Computed values

Formula, Symmetry, Method, Volume [Å³ per atom], expt.
CaAs2O6, P-31m, DFT (r2SCAN), 11.5, -
BiScSe3, P21/m, rev-vdW-DF2, 27.3, -
Ta2C, Pbcn, DFT (r2SCAN), 13.8, "Ta2C (P-3m1): volume 13.77 Å³/atom (293 K, diffraction)"
MnAlB4, P6/mmm, DFT (r2SCAN), 8.4, -